Relaxed structures from a DFT study of As on Te's site in CdTe (F-43m)

They can include metastable forms and reference structures, such as a clean host or a free molecule. Learned potentials proposed many of the starting structures, and made any amorphous part.

A periodic cell (AsCd27Te26, charge -1), relaxed in r2SCAN+rVV10:
54
Lattice="9.7754 0 -9.7754 0 9.7754 -9.7754 9.7754 9.7754 0" pbc="T T T"
Cd 16.298 16.304 -19.525
Cd 9.922 9.925 -19.41
Cd 12.889 12.911 -19.408
Te 14.643 14.638 -17.954
As 11.403 11.415 -17.915
Te 17.945 17.943 -17.943
Cd 12.897 9.92 -16.43
Cd 9.905 12.905 -16.433
Cd 9.767 6.551 -16.281
Cd 6.546 9.775 -16.283
Cd 16.26 13.045 -16.285
Cd 13.044 16.268 -16.291
Te 11.425 8.166 -14.682
Te 8.163 11.425 -14.681
Te 14.639 11.37 -14.69
Te 11.377 14.637 -14.694
Te 17.922 14.649 -14.667
Te 14.661 17.913 -14.668
Cd 9.771 9.78 -13.059
Cd 13.041 13.048 -13.07
Cd 9.773 3.271 -13.001
Cd 6.518 6.517 -13.035
Cd 13.018 6.53 -13.032
Cd 3.271 9.773 -13.005
Cd 16.298 9.812 -13.033
Cd 6.517 13.027 -13.029
Cd 9.809 16.3 -13.035
Te 11.431 4.869 -11.382
Te 8.146 8.143 -11.408
Te 14.671 8.145 -11.406
Te 4.865 11.427 -11.383
Te 11.407 11.404 -11.418
Te 17.949 11.373 -11.379
Te 14.661 14.649 -11.407
Te 8.149 14.666 -11.407
Te 11.386 17.94 -11.383
Cd 6.55 3.271 -9.783
Cd 3.271 6.549 -9.785
Cd 9.773 6.505 -9.783
Cd 6.491 9.779 -9.785
Cd 13.037 9.784 -9.777
Cd 9.776 13.041 -9.774
Te 8.17 4.868 -8.126
Te 11.409 8.132 -8.148
Te 4.868 8.167 -8.128
Te 8.134 11.4 -8.146
Te 14.676 11.4 -8.146
Te 11.404 14.671 -8.148
Cd 3.259 3.264 -6.515
Cd 6.521 6.53 -6.54
Cd 9.776 9.78 -6.518
Te 4.891 4.889 -4.888
Te 8.147 8.141 -4.884
Te 11.405 11.396 -4.877

A periodic cell (AsCd27Te26, charge +1), relaxed in r2SCAN+rVV10:
54
Lattice="9.7754 0 -9.7754 0 9.7754 -9.7754 9.7754 9.7754 0" pbc="T T T"
Te 18.067 18.049 -17.872
Te 13.935 13.927 -17.791
As 12.026 11.996 -17.657
Cd 13.114 9.993 -16.317
Cd 10.021 13.1 -16.331
Cd 16.129 12.911 -16.244
Cd 12.895 16.122 -16.25
Te 14.684 17.798 -14.852
Te 11.452 8.259 -14.752
Te 8.253 11.465 -14.761
Te 17.803 14.685 -14.832
Te 14.679 11.362 -14.411
Te 11.356 14.678 -14.409
Cd 9.778 9.804 -13.072
Cd 16.283 16.306 -13.071
Cd 16.334 9.741 -12.888
Cd 9.73 16.332 -12.869
Cd 13.038 13.046 -12.85
Te 11.304 4.941 -11.601
Te 4.941 11.288 -11.614
Te 8.148 8.143 -11.47
Te 14.577 8.111 -11.352
Te 17.951 11.538 -11.401
Te 11.534 17.944 -11.386
Te 11.359 11.361 -11.335
Te 8.101 14.581 -11.329
Te 14.714 14.714 -11.34
Cd 9.738 6.514 -9.818
Cd 6.506 9.752 -9.823
Cd 6.548 3.348 -9.678
Cd 3.336 6.546 -9.67
Cd 12.979 9.774 -9.681
Cd 9.767 12.987 -9.672
Te 14.671 11.411 -8.165
Te 8.225 4.902 -8.075
Te 11.379 8.057 -8.134
Te 4.92 8.208 -8.081
Te 8.062 11.37 -8.128
Te 11.424 14.655 -8.15
Cd 9.729 9.729 -6.554
Cd 6.52 0.089 -6.497
Cd 0.088 6.512 -6.489
Cd 6.572 6.564 -6.498
Cd 13.042 13.026 -6.521
Te 11.375 11.366 -4.959
Te 4.901 4.9 -4.939
Te 8.159 8.147 -4.794
Cd 13.075 9.693 -3.474
Cd 9.707 13.087 -3.469
Cd 6.549 3.275 -3.372
Cd 3.26 6.557 -3.378
Cd 2.857 2.851 -0.596
Cd 9.723 9.735 -0.25
Cd 6.85 6.872 -0.239

A periodic cell (AsCd27Te26, atomic moments summing to 0.7 μB), relaxed in r2SCAN+rVV10:
54
Lattice="9.7754 0 -9.7754 0 9.7754 -9.7754 9.7754 9.7754 0" pbc="T T T"
Cd 16.298 16.309 -19.536
Cd 9.91 9.91 -19.423
Cd 12.887 12.938 -19.407
Te 14.642 14.636 -17.95
As 11.405 11.385 -17.92
Te 17.941 17.937 -17.939
Cd 12.903 9.91 -16.419
Cd 9.914 12.935 -16.436
Cd 9.769 6.548 -16.282
Cd 6.538 9.781 -16.286
Cd 16.262 13.046 -16.284
Cd 13.041 16.277 -16.291
Te 11.424 8.159 -14.678
Te 8.172 11.42 -14.689
Te 14.638 11.368 -14.691
Te 11.379 14.635 -14.691
Te 17.922 14.648 -14.666
Te 14.662 17.913 -14.666
Cd 9.773 9.783 -13.051
Cd 13.042 13.046 -13.068
Cd 9.771 3.272 -13.003
Cd 6.518 6.517 -13.036
Cd 13.029 6.534 -13.031
Cd 3.268 9.78 -13.014
Cd 16.297 9.817 -13.034
Cd 9.798 16.308 -13.035
Te 11.428 4.867 -11.382
Te 8.143 8.141 -11.41
Te 14.672 8.143 -11.407
Te 4.86 11.422 -11.377
Te 11.409 11.4 -11.418
Te 17.949 11.371 -11.379
Te 14.661 14.648 -11.409
Te 8.152 14.658 -11.404
Te 11.389 17.935 -11.387
Cd 6.547 3.272 -9.784
Cd 3.271 6.546 -9.784
Cd 9.772 6.514 -9.78
Cd 6.499 9.784 -9.781
Cd 13.035 9.786 -9.776
Cd 9.781 13.036 -9.771
Te 8.169 4.865 -8.126
Te 11.408 8.13 -8.147
Te 4.871 8.162 -8.129
Te 8.135 11.399 -8.144
Te 14.675 11.398 -8.15
Te 11.404 14.669 -8.148
Cd 6.521 6.537 -6.529
Cd 9.779 9.785 -6.519
Cd 13.03 13.036 -6.521
Te 4.889 4.88 -4.891
Te 8.147 8.142 -4.883
Te 11.403 11.397 -4.876
Cd 6.518 3.267 -3.255

A periodic cell (AsCd64Te63, charge -1), relaxed in r2SCAN+rVV10:
128
Lattice="-13.0339 0 13.0339 0 13.0339 13.0339 -13.0339 13.0339 0" pbc="T T T"
Cd -6.506 3.254 3.253
Cd -9.784 6.531 3.251
Cd -13.041 9.817 3.266
Cd -16.254 13.033 3.264
Te -4.887 4.887 4.888
Te -8.147 8.148 4.886
Te -11.379 11.429 4.862
Te -14.642 14.692 4.865
Cd -9.781 3.254 6.528
Cd -13.035 6.52 6.521
Cd -6.521 6.519 6.513
Cd -16.291 9.778 6.515
Cd -9.791 9.795 6.5
Cd -19.549 13.032 6.519
Cd -13.037 13.038 6.477
Cd -16.28 16.284 6.503
Te -8.145 4.887 8.147
Te -11.397 8.143 8.147
Te -4.886 8.143 8.146
Te -14.659 11.409 8.139
Te -8.146 11.401 8.142
Te -17.927 14.668 8.147
Te -11.405 14.665 8.13
Te -14.664 17.92 8.144
Cd -13.035 3.265 9.82
Cd -16.29 6.516 9.777
Cd -9.787 6.505 9.79
Cd -19.552 9.777 9.777
Cd -13.037 9.776 9.77
Cd -6.518 9.783 9.778
Cd -22.803 13.032 9.815
Cd -16.297 13.034 9.771
Cd -9.782 13.045 9.762
Cd -19.57 16.284 9.793
Cd -13.028 16.289 9.764
Cd -16.287 19.553 9.779
Te -11.372 4.864 11.431
Te -14.658 8.14 11.409
Te -8.144 8.142 11.403
Te -17.929 11.409 11.41
Te -11.402 11.401 11.402
Te -4.882 11.402 11.407
Te -21.21 14.693 11.431
Te -14.666 14.662 11.402
Te -8.144 14.658 11.404
Te -17.922 17.92 11.403
Te -11.408 17.92 11.404
Te -14.66 21.182 11.407
Cd -16.25 3.265 13.03
Cd -19.547 6.52 13.032
Cd -13.035 6.484 13.03
Cd -22.803 9.815 13.028
Cd -16.297 9.776 13.03
Cd -9.781 9.768 13.039
Cd -19.593 13.038 13.029
Cd -13.037 13.034 13.03
Cd -6.503 13.044 13.042
Cd -16.304 16.289 13.04
Cd -9.773 16.297 13.03
Cd -19.565 19.538 13.046
Cd -13.025 19.566 13.043
Cd -16.272 22.83 13.05
Cd -25.917 13.183 13.181
Cd -22.962 16.153 13.184
Te -21.205 17.895 14.631
Te -14.635 24.464 14.638
Te -14.638 4.864 14.691
Te -17.922 8.143 14.67
Te -11.404 8.133 14.663
Te -21.208 11.429 14.688
Te -14.664 11.4 14.665
Te -8.144 11.401 14.66
As -24.44 14.665 14.666
Te -17.937 14.663 14.662
Te -11.404 14.659 14.663
Te -4.87 14.664 14.665
Te -14.664 17.919 14.66
Te -8.146 17.918 14.666
Te -17.92 21.178 14.654
Te -11.405 21.197 14.665
Cd -22.957 13.181 16.145
Cd -25.928 16.15 16.143
Cd -16.277 6.505 16.279
Cd -19.569 9.796 16.276
Cd -13.028 9.767 16.286
Cd -16.304 13.044 16.285
Cd -9.773 13.032 16.294
Cd -19.595 16.298 16.295
Cd -13.037 16.296 16.295
Cd -22.807 19.512 16.292
Cd -16.297 19.554 16.293
Cd -19.549 22.807 16.293
Te -14.664 8.142 17.922
Te -17.924 11.401 17.92
Te -11.407 11.401 17.923
Te -21.208 14.63 17.893
Te -14.663 14.657 17.924
Te -8.146 14.661 17.922
Te -24.471 17.895 17.892
Te -17.926 17.912 17.916
Te -11.402 17.918 17.922
Te -21.186 21.173 17.915
Te -14.659 21.176 17.917
Te -17.919 24.438 17.916
Cd -16.289 9.782 19.548
Cd -19.566 13.051 19.534
Cd -22.807 16.3 19.504
Cd -26.054 19.537 19.533
Cd -19.554 19.55 19.547
Cd -13.026 13.044 19.564
Cd -16.295 16.297 19.554
Cd -22.808 22.807 19.552
Te -14.661 11.4 21.184
Te -17.92 14.653 21.181
Te -11.403 14.663 21.197
Te -21.186 17.913 21.174
Te -14.656 17.912 21.185
Te -24.446 21.177 21.179
Te -17.921 21.174 21.179
Te -21.185 24.438 21.183
Cd -16.273 13.051 22.827
Cd -19.548 16.297 22.805
Cd -22.808 19.554 22.804
Cd -26.051 22.828 22.827
Te -17.917 17.913 24.444
Te -21.185 21.176 24.442
Te -14.632 14.631 24.468
Te -24.463 24.461 24.466

A periodic cell (AsCd64Te63, charge +1), relaxed in r2SCAN+rVV10:
128
Lattice="-13.0339 0 13.0339 0 13.0339 13.0339 -13.0339 13.0339 0" pbc="T T T"
Cd -3.278 3.299 0.078
Cd -9.74 9.759 0.082
Cd -3.244 0.082 3.275
Cd -12.951 9.793 3.274
Te -11.336 11.576 4.726
Te -14.492 14.737 4.717
Te -4.88 4.882 4.871
Te -8.15 8.153 4.869
Cd -3.152 3.24 6.379
Cd -9.797 9.883 6.38
Cd -6.503 6.534 6.485
Cd -13.017 13.064 6.451
Cd -3.287 9.749 6.588
Cd -9.78 16.295 6.645
Cd -0.113 6.585 6.683
Cd -6.456 12.927 6.678
Te -11.43 8.219 8.012
Te -17.848 14.639 8.011
Te -8.157 4.877 8.071
Te -14.647 11.424 8.072
Te -4.925 8.11 8.207
Te -8.199 11.344 8.203
Te -11.441 14.63 8.198
Te -14.727 17.869 8.205
Cd -6.484 3.221 9.593
Cd -9.815 6.555 9.592
Cd -13.041 9.793 9.719
Cd -16.282 13.033 9.722
Cd -6.582 9.724 9.825
Cd -9.805 13.018 9.82
Cd -3.263 13.025 9.842
Cd -13.056 16.268 9.821
Cd -6.511 16.299 9.828
Cd -16.359 19.485 9.826
Cd -9.774 19.562 9.825
Cd -13.05 22.813 9.848
Te -11.515 4.977 11.218
Te -21.098 14.548 11.211
Te -8.29 8.096 11.415
Te -14.658 8.156 11.36
Te -17.912 11.407 11.36
Te -11.443 11.369 11.424
Te -4.924 11.364 11.43
Te -14.703 14.629 11.427
Te -8.161 14.654 11.417
Te -17.978 17.776 11.421
Te -11.415 17.909 11.417
Te -14.708 21.142 11.427
Cd -10.129 2.908 12.4
Cd -0.368 12.675 12.719
Cd -6.482 6.558 12.827
Cd -19.545 6.526 13.041
Cd -13.079 6.53 13.028
Cd -16.306 9.764 12.995
Cd -19.543 12.997 13.021
Cd -13.08 12.994 13.05
Cd -6.548 13.024 13.04
Cd -13.049 19.525 13.038
Cd -9.869 9.757 13.106
Cd -16.314 16.209 13.113
Cd -9.795 16.279 13.051
Cd -16.404 22.702 13.067
Te -14.614 4.88 14.7
Te -11.425 8.063 14.72
Te -17.915 8.152 14.663
Te -14.704 11.363 14.676
Te -8.179 11.384 14.659
Te -21.184 11.453 14.696
Te -18.004 14.64 14.719
Te -11.434 14.633 14.653
Te -4.914 14.657 14.66
Te -14.677 17.886 14.664
Te -8.15 17.916 14.651
Te -18.039 21.059 14.704
Te -11.409 21.149 14.662
Te -14.743 24.354 14.703
Te -21.756 17.341 14.842
As -23.68 15.412 14.886
Cd -22.675 13.341 16.209
Cd -25.75 16.429 16.2
Cd -16.284 6.521 16.29
Cd -13.074 9.731 16.298
Cd -19.549 9.788 16.29
Cd -6.574 9.774 16.303
Cd -16.342 12.996 16.298
Cd -9.812 13.017 16.288
Cd -13.049 16.258 16.292
Cd -6.535 16.303 16.295
Cd -16.292 19.495 16.305
Cd -9.766 19.534 16.295
Cd -19.658 16.203 16.423
Cd -22.903 19.442 16.419
Te -11.44 11.37 17.905
Te -14.7 14.629 17.905
Te -8.157 14.636 17.894
Te -17.982 17.905 17.904
Te -11.426 17.909 17.897
Te -21.201 21.117 17.901
Te -14.675 21.2 17.861
Te -17.903 24.425 17.86
Te -14.701 8.139 17.972
Te -17.929 11.367 17.974
Te -21.128 14.608 18.185
Te -24.499 17.976 18.184
Cd -9.834 9.709 19.506
Cd -13.092 12.982 19.526
Cd -6.51 13.003 19.494
Cd -16.361 16.24 19.509
Cd -9.797 16.269 19.498
Cd -13.066 19.56 19.493
Cd -16.296 22.811 19.523
Cd -19.561 19.548 19.578
Te -11.437 14.63 21.121
Te -14.739 17.931 21.083
Te -21.169 24.357 21.082
Te -14.68 11.389 21.238
Te -17.915 21.186 21.165
Te -17.903 14.655 21.256
Te -21.161 17.943 21.253
Te -24.45 21.203 21.26
Cd -9.765 12.972 22.648
Cd -13.089 16.312 22.653
Cd -16.295 19.551 22.792
Cd -19.556 22.806 22.794
Te -14.66 14.743 24.45
Te -17.896 17.933 24.461
Te -21.173 21.204 24.463
Te -24.363 24.442 24.46

A periodic cell (AsCd64Te63, atomic moments summing to 0.7 μB), relaxed in r2SCAN+rVV10:
128
Lattice="-13.0339 0 13.0339 0 13.0339 13.0339 -13.0339 13.0339 0" pbc="T T T"
Cd -9.784 6.53 3.252
Cd -13.039 9.812 3.266
Cd -16.262 13.038 3.256
Te -14.622 14.685 4.846
Te -4.885 4.882 4.888
Te -8.147 8.143 4.888
Te -11.38 11.425 4.868
Cd -6.519 0.002 6.516
Cd -9.785 3.257 6.525
Cd -13.036 6.52 6.521
Cd -6.519 6.52 6.515
Cd -16.292 9.78 6.515
Cd -9.784 9.79 6.505
Cd -13.03 13.04 6.487
Cd -16.272 16.287 6.498
Te -8.146 4.883 8.149
Te -11.399 8.142 8.149
Te -4.887 8.142 8.148
Te -14.659 11.411 8.139
Te -8.146 11.4 8.145
Te -17.926 14.67 8.149
Te -11.402 14.666 8.133
Te -14.662 17.916 8.145
Cd -13.042 3.265 9.813
Cd -16.292 6.517 9.776
Cd -9.783 6.51 9.789
Cd -3.255 6.521 9.779
Cd -19.553 9.78 9.778
Cd -13.035 9.779 9.774
Cd -6.516 9.785 9.779
Cd -22.811 13.038 9.807
Cd -16.293 13.037 9.776
Cd -9.779 13.044 9.766
Cd -19.575 16.289 9.8
Cd -13.026 16.291 9.77
Te -11.386 4.867 11.431
Te -14.663 8.143 11.407
Te -8.145 8.142 11.405
Te -17.93 11.411 11.412
Te -11.402 11.403 11.403
Te -4.882 11.402 11.408
Te -21.227 14.689 11.45
Te -14.665 14.664 11.404
Te -8.144 14.659 11.405
Te -17.923 17.917 11.406
Te -11.408 17.921 11.406
Te -14.662 21.177 11.407
Cd -16.257 3.264 13.025
Cd -19.548 6.519 13.033
Cd -13.038 6.502 13.031
Cd -22.803 9.812 13.031
Cd -16.295 9.78 13.035
Cd -9.78 9.775 13.038
Cd -19.585 13.042 13.038
Cd -13.036 13.036 13.033
Cd -6.507 13.045 13.039
Cd -16.299 16.291 13.043
Cd -9.774 16.297 13.032
Cd -19.564 19.543 13.043
Cd -13.026 19.565 13.044
Cd -16.276 22.827 13.046
Cd -25.931 13.17 13.166
Cd -22.97 16.192 13.187
Te -21.207 17.895 14.642
Te -14.638 24.461 14.641
Te -14.638 4.864 14.682
Te -17.921 8.142 14.669
Te -11.404 8.136 14.664
Te -21.204 11.428 14.69
Te -14.666 11.405 14.668
Te -8.145 11.403 14.661
As -24.441 14.639 14.665
Te -17.936 14.666 14.666
Te -11.406 14.661 14.664
Te -4.873 14.666 14.662
Te -14.663 17.92 14.662
Te -8.147 17.92 14.666
Te -17.922 21.176 14.658
Te -11.404 21.196 14.665
Cd -25.919 16.189 16.14
Cd -22.947 13.17 16.162
Cd -16.279 6.51 16.284
Cd -19.566 9.792 16.284
Cd -13.03 9.775 16.289
Cd -6.517 9.777 16.291
Cd -16.303 13.046 16.29
Cd -9.775 13.036 16.294
Cd -19.588 16.297 16.302
Cd -13.036 16.297 16.295
Cd -6.511 16.29 16.285
Cd -22.806 19.53 16.294
Cd -16.296 19.552 16.294
Te -14.663 8.141 17.922
Te -17.924 11.4 17.922
Te -11.409 11.405 17.924
Te -21.206 14.629 17.897
Te -14.663 14.659 17.924
Te -8.148 14.665 17.923
Te -24.46 17.897 17.894
Te -17.926 17.914 17.918
Te -11.403 17.92 17.923
Te -21.184 21.176 17.918
Te -14.662 21.177 17.919
Te -17.917 24.442 17.914
Cd -19.563 13.048 19.539
Cd -22.802 16.298 19.513
Cd -26.059 19.543 19.537
Cd -19.554 19.551 19.548
Cd -16.29 9.784 19.551
Cd -9.777 9.777 19.551
Cd -13.029 13.046 19.563
Cd -16.295 16.296 19.554
Te -14.661 11.402 21.185
Te -17.921 14.654 21.181
Te -11.406 14.665 21.197
Te -21.184 17.914 21.175
Te -14.659 17.914 21.185
Te -24.444 21.176 21.179
Te -17.923 21.178 21.179
Te -21.187 24.442 21.186
Cd -16.278 13.05 22.824
Cd -19.548 16.296 22.806
Cd -22.809 19.552 22.806
Cd -26.057 22.826 22.825
Te -17.917 17.914 24.442
Te -21.184 21.177 24.441
Te -14.636 14.631 24.466
Te -24.461 24.459 24.462

A periodic cell (AsCd27Te26, charge +1), relaxed in HSE06:
54
Lattice="9.7754 0 -9.7754 0 9.7754 -9.7754 9.7754 9.7754 0" pbc="T T T"
Te 18.066 18.048 -17.882
As 12.031 12.003 -17.652
Te 13.912 13.905 -17.748
Cd 13.125 9.993 -16.314
Cd 10.019 13.109 -16.327
Cd 12.891 16.127 -16.252
Cd 16.133 12.905 -16.247
Te 11.453 8.257 -14.751
Te 8.251 11.463 -14.755
Te 17.803 14.681 -14.832
Te 14.678 17.799 -14.846
Te 14.68 11.376 -14.421
Te 11.37 14.678 -14.42
Cd 9.781 9.805 -13.067
Cd 16.282 16.303 -13.07
Cd 16.332 9.748 -12.896
Cd 13.039 13.046 -12.859
Cd 9.737 16.329 -12.878
Te 11.295 4.935 -11.608
Te 4.935 11.279 -11.621
Te 8.146 8.144 -11.47
Te 14.592 8.121 -11.351
Te 17.95 11.53 -11.4
Te 11.526 17.943 -11.388
Te 11.364 11.369 -11.335
Te 8.114 14.592 -11.33
Te 14.71 14.71 -11.344
Cd 9.74 6.516 -9.817
Cd 6.507 9.753 -9.821
Cd 6.546 3.346 -9.684
Cd 3.333 6.545 -9.678
Cd 12.979 9.775 -9.683
Cd 9.768 12.988 -9.673
Te 14.672 11.41 -8.163
Te 8.222 4.905 -8.081
Te 11.375 8.066 -8.128
Te 4.923 8.203 -8.087
Te 8.069 11.367 -8.125
Te 11.422 14.657 -8.148
Cd 6.521 0.083 -6.498
Cd 0.083 6.514 -6.492
Cd 6.574 6.565 -6.493
Cd 9.728 9.729 -6.544
Cd 13.04 13.025 -6.524
Te 11.377 11.369 -4.959
Te 4.899 4.898 -4.937
Te 8.159 8.149 -4.788
Cd 13.069 9.684 -3.478
Cd 9.696 13.081 -3.473
Cd 6.55 3.279 -3.366
Cd 3.265 6.559 -3.372
Cd 2.864 2.857 -0.598
Cd 9.721 9.73 -0.251
Cd 6.852 6.871 -0.237

A periodic cell (AsCd27Te26, net moment 1 μB), relaxed in HSE06:
54
Lattice="9.7754 0 -9.7754 0 9.7754 -9.7754 9.7754 9.7754 0" pbc="T T T"
Cd 9.901 9.899 -19.433
Cd 12.884 12.959 -19.407
As 11.404 11.365 -17.922
Te 14.649 14.64 -17.942
Te 17.941 17.932 -17.936
Cd 12.911 9.9 -16.41
Cd 9.919 12.957 -16.437
Cd 9.772 6.538 -16.285
Cd 6.532 9.78 -16.295
Cd 16.272 13.041 -16.284
Cd 13.04 16.286 -16.292
Te 11.422 8.152 -14.677
Te 8.178 11.417 -14.697
Te 14.644 11.371 -14.685
Te 11.388 14.641 -14.682
Te 17.923 14.652 -14.666
Te 14.665 17.918 -14.664
Cd 13.044 13.041 -13.058
Cd 9.769 3.267 -13.012
Cd 13.036 6.534 -13.033
Cd 3.26 9.779 -13.021
Cd 9.781 9.781 -13.047
Cd 16.297 9.809 -13.033
Cd 16.294 16.291 -13.036
Te 11.421 4.87 -11.393
Te 8.142 8.146 -11.409
Te 14.67 8.143 -11.407
Te 4.853 11.419 -11.372
Te 11.407 11.401 -11.41
Te 17.944 11.376 -11.384
Te 8.152 14.655 -11.403
Te 14.662 14.652 -11.406
Te 11.393 17.929 -11.39
Cd 6.539 3.267 -9.785
Cd 3.268 6.537 -9.78
Cd 9.773 6.517 -9.78
Cd 16.298 6.534 -9.768
Cd 6.504 9.782 -9.772
Cd 13.037 9.787 -9.775
Cd 9.785 13.038 -9.767
Te 8.161 4.868 -8.133
Te 11.405 8.14 -8.148
Te 4.872 8.155 -8.131
Te 8.143 11.401 -8.146
Te 14.669 11.403 -8.148
Te 11.406 14.666 -8.146
Cd 6.52 6.536 -6.52
Cd 9.779 9.787 -6.516
Cd 13.028 13.037 -6.523
Te 4.886 4.878 -4.893
Te 8.146 8.143 -4.886
Te 11.405 11.402 -4.883
Cd 6.519 3.275 -3.256
Cd 9.787 6.533 -3.259

A periodic cell (AsCd27Te26, charge -1), relaxed in HSE06:
54
Lattice="9.7754 0 -9.7754 0 9.7754 -9.7754 9.7754 9.7754 0" pbc="T T T"
Cd 16.298 16.304 -19.525
Cd 9.922 9.925 -19.41
Cd 12.889 12.911 -19.408
Te 14.643 14.638 -17.954
As 11.403 11.415 -17.915
Te 17.945 17.943 -17.943
Cd 12.897 9.92 -16.43
Cd 9.905 12.905 -16.433
Cd 9.767 6.551 -16.281
Cd 6.546 9.775 -16.283
Cd 16.26 13.045 -16.285
Cd 13.044 16.268 -16.291
Te 11.425 8.166 -14.682
Te 8.163 11.425 -14.681
Te 14.639 11.37 -14.69
Te 11.377 14.637 -14.694
Te 17.922 14.649 -14.667
Te 14.661 17.913 -14.668
Cd 9.771 9.78 -13.059
Cd 13.041 13.048 -13.07
Cd 9.773 3.271 -13.001
Cd 6.518 6.517 -13.035
Cd 13.018 6.53 -13.032
Cd 3.271 9.773 -13.005
Cd 16.298 9.812 -13.033
Cd 6.517 13.027 -13.029
Cd 9.809 16.3 -13.035
Te 11.431 4.869 -11.382
Te 8.146 8.143 -11.408
Te 14.671 8.145 -11.406
Te 4.865 11.427 -11.383
Te 11.407 11.404 -11.418
Te 17.949 11.373 -11.379
Te 14.661 14.649 -11.407
Te 8.149 14.666 -11.407
Te 11.386 17.94 -11.383
Cd 6.55 3.271 -9.783
Cd 3.271 6.549 -9.785
Cd 9.773 6.505 -9.783
Cd 6.491 9.779 -9.785
Cd 13.037 9.784 -9.777
Cd 9.776 13.041 -9.774
Te 8.17 4.868 -8.126
Te 11.409 8.132 -8.148
Te 4.868 8.167 -8.128
Te 8.134 11.4 -8.146
Te 14.676 11.4 -8.146
Te 11.404 14.671 -8.148
Cd 3.259 3.264 -6.515
Cd 6.521 6.53 -6.54
Cd 9.776 9.78 -6.518
Te 4.891 4.889 -4.888
Te 8.147 8.141 -4.884
Te 11.405 11.396 -4.877

A periodic cell (AsCd27Te26, net moment 1 μB), relaxed in HSE06 with forces of up to 0.10 eV/Å left:
54
Lattice="9.7754 0 -9.7754 0 9.7754 -9.7754 9.7754 9.7754 0" pbc="T T T"
Cd 9.885 9.888 -19.428
As 11.404 11.381 -17.926
Te 14.656 14.655 -17.927
Te 17.94 17.923 -17.942
Cd 12.895 9.894 -16.386
Cd 9.885 13.029 -16.393
Cd 9.768 6.533 -16.284
Cd 6.538 9.774 -16.307
Cd 16.269 13.032 -16.278
Cd 13.057 16.313 -16.286
Te 11.421 8.143 -14.676
Te 8.194 11.411 -14.712
Te 14.646 11.361 -14.685
Te 11.42 14.651 -14.674
Te 17.916 14.652 -14.664
Te 14.669 17.942 -14.65
Cd 9.76 3.259 -13.015
Cd 6.519 6.519 -13.036
Cd 3.255 9.789 -13.001
Cd 9.79 9.775 -13.05
Cd 16.299 9.79 -13.036
Cd 6.518 13.018 -13.029
Cd 13.061 13.024 -13.049
Cd 9.788 16.303 -13.029
Te 11.403 4.886 -11.404
Te 14.67 8.138 -11.407
Te 8.125 8.169 -11.411
Te 11.409 11.4 -11.412
Te 17.944 11.363 -11.389
Te 8.153 14.643 -11.412
Te 14.664 14.656 -11.406
Te 11.389 17.932 -11.382
Te 4.829 11.44 -11.347
Cd 3.268 6.539 -9.779
Cd 9.767 6.543 -9.798
Cd 6.482 9.793 -9.765
Cd 13.037 9.78 -9.776
Cd 9.786 13.034 -9.765
Cd 16.31 13.024 -9.799
Cd 6.526 16.296 -9.778
Cd 12.867 3.253 -9.62
Te 8.16 4.874 -8.161
Te 14.67 11.4 -8.151
Te 11.404 8.14 -8.148
Te 4.859 8.163 -8.124
Te 8.138 11.402 -8.144
Te 11.406 14.666 -8.146
Cd 6.516 6.53 -6.526
Cd 9.78 9.787 -6.518
Cd 13.027 13.034 -6.524
Te 4.898 4.867 -4.894
Te 8.152 8.133 -4.892
Te 11.402 11.402 -4.88
Cd 3.271 6.522 -3.263

A periodic cell (AsCd27Te26, charge +1), relaxed in DD-RSH-CAM:
54
Lattice="9.7754 0 -9.7754 0 9.7754 -9.7754 9.7754 9.7754 0" pbc="T T T"
Te 18.069 18.052 -17.88
Te 13.906 13.899 -17.767
As 12.03 12.002 -17.66
Cd 13.125 9.992 -16.314
Cd 16.129 12.906 -16.251
Cd 10.018 13.109 -16.327
Cd 12.892 16.122 -16.256
Te 14.681 17.794 -14.853
Te 11.454 8.26 -14.753
Te 8.254 11.464 -14.758
Te 17.798 14.684 -14.838
Te 14.681 11.375 -14.418
Te 11.369 14.679 -14.417
Cd 9.78 9.804 -13.068
Cd 16.282 16.303 -13.07
Cd 16.332 9.747 -12.89
Cd 13.039 13.046 -12.857
Cd 9.736 16.329 -12.873
Te 11.293 4.942 -11.612
Te 4.942 11.277 -11.626
Te 8.146 8.145 -11.47
Te 17.955 11.532 -11.396
Te 11.528 17.948 -11.384
Te 14.588 8.117 -11.347
Te 11.363 11.368 -11.335
Te 8.109 14.589 -11.325
Te 14.711 14.711 -11.344
Cd 9.739 6.515 -9.817
Cd 6.507 9.752 -9.821
Cd 6.547 3.346 -9.684
Cd 3.334 6.545 -9.677
Cd 12.978 9.774 -9.683
Cd 9.768 12.987 -9.673
Te 14.673 11.41 -8.164
Te 8.222 4.905 -8.079
Te 11.376 8.065 -8.128
Te 4.924 8.204 -8.085
Te 8.067 11.369 -8.124
Te 11.422 14.658 -8.149
Cd 6.522 0.083 -6.498
Cd 0.083 6.514 -6.492
Cd 6.574 6.565 -6.492
Cd 9.727 9.728 -6.545
Cd 13.04 13.024 -6.524
Te 11.376 11.368 -4.956
Te 4.899 4.899 -4.938
Te 8.16 8.15 -4.786
Cd 13.072 9.679 -3.481
Cd 9.693 13.084 -3.476
Cd 6.553 3.279 -3.368
Cd 3.266 6.561 -3.374
Cd 2.858 2.852 -0.614
Cd 6.837 6.856 -0.217
Cd 9.741 9.751 -0.229
